Calculations on rock-salt rubidium bromide (space group Fm3̄m) with vdW-DF2 yield a formation energy of -1.9 eV per atom. In experiments on it, the formation enthalpy is -394.6 kJ/mol (cubic, 298 K).
Calculations on C15 ZrFe₂ with r2SCAN meta-GGA yield a formation energy of -0.2 eV per atom. Experimentally, ZrFe2 (Fd-3m) has a formation enthalpy of -75 kJ/mol, or -0.2591 eV/atom (298.15 K, value recommended from a review of earlier thermodynamic measurements).
Calculations on 1T-titanium diselenide with revPBE (remark: it relaxed far from the starting structure) yield a formation energy of -1.1 eV per atom.
Calculations on PrLuSe3 (space group Cmcm) with r2SCAN+rVV10 yield a formation energy of -2.2 eV per atom.
With HSE06 hybrid DFT, we obtain for orthorhombic Cs₂CdGe₃Se₈ (space group P2₁2₁2₁) a formation energy of -0.7 eV per atom.
Calculations on monoclinic CuHg(SeO₃)₂ (space group P2₁/c) with r2SCAN+U yield a formation energy of -0.8 eV per atom.
Calculations on malayaite (CaSnSiO₅) with SCAN yield a formation energy of -2.7 eV per atom.
With HSE06+D3, we obtain for monoclinic Mg₇Si₄O₁₄(OH)₂ (space group C2) a formation energy of -2.8 eV per atom.
With r2SCAN+D4, we obtain for monoclinic Pb₂VO₂(SeO₃)₂Cl (space group P2₁) a formation energy of -1.5 eV per atom.
Calculations on tetragonal RhSn₂ (space group I4/mcm) with DFT (PBE) yield a formation energy of -0.4 eV per atom.
With rev-vdW-DF2, we obtain for Ga2SnGeS6 (space group Fdd2) a formation energy of -0.5 eV per atom.
Calculations on SmScO3 (space group Pnma) with DFT (PBE) yield a formation energy of -3.5 eV per atom.
Calculations on perovskite rubidium manganese trifluoride with RPBE yield a formation energy of -2.5 eV per atom.
With r2SCANh, we obtain for D019 YAl3 (space group P63/mmc) a formation energy of -0.5 eV per atom. Experiment gives YAl3 (P63/mmc) a formation enthalpy of -0.481 eV per atom (give or take 0.019, at 298 K, by high-temperature Calvet calorimetry).
With vdW-DF3-opt2, we obtain for tetragonal thallium monosulfide (space group I4/mcm) a formation energy of -0.2 eV per atom. In the lab, it shows a formation enthalpy of -52.72 kJ/mol (298 K).
Calculations on monoclinic copper germanium sulfide (space group Cc) with vdW-DF3-opt2 yield a formation energy of -0.4 eV per atom. In the lab, it shows a formation enthalpy of -213.7 kJ/mol (298 K, EMF with Cu4RbCl3I2 solid electrolyte).
Calculations on rock-salt CaO (space group Fm-3m) with LAK yield a formation energy of -3.2 eV per atom. Measurements on CaO (Fm-3m) find a formation enthalpy of -3.291 eV/atom (cubic, 298 K).
Calculations on orthorhombic tungsten telluride (WTe₂) (space group Pmn2₁) with r2SCAN, corrected for spin-orbit coupling yield a formation energy of -0.1 eV per atom. In experiments on it, the formation enthalpy is -38 kJ/mol (single crystal, 298.15 K, fluorine combustion calorimetry).
With optB88-vdW, we obtain for B2 ScPd a formation energy of -0.9 eV per atom. Experimentally, it has a formation enthalpy of -178.6 kJ/mol, or -0.9255 eV/atom (powder, direct synthesis calorimetry).
Calculations on L12 ScRh₃ with SCAN yield a formation energy of -0.7 eV per atom. In the lab, ScRh3 (Pm-3m) shows a formation enthalpy of -206.8 kJ/mol (powder, direct synthesis calorimetry).
Calculations on LBO (LiB3O5) (space group Pna21) with r2SCAN meta-GGA yield a formation energy of -2.6 eV per atom. Measurements on it find a formation enthalpy of -2.683 eV/atom (polycrystal, 298 K, solution calorimetry).
With r2SCAN+rVV10, we obtain for C15 NbCo₂ a formation energy of -0.1 eV per atom. Experiment gives it a formation enthalpy of -13.7 kcal/mol (298 K).
With r2SCAN+D3, we obtain for ferruccite (NaBF4) (space group Cmcm) a formation energy of -3.2 eV per atom. When it is measured, the formation enthalpy is -1774 kJ/mol (single crystal, 298 K).
Calculations on orthorhombic nickel(II) sulfate (NiSO₄) (space group Cmcm) with r2SCAN+U yield a formation energy of -1.5 eV per atom. Experiment gives it a formation enthalpy of -213.6 kcal/mol (298 K, dissociation pressure).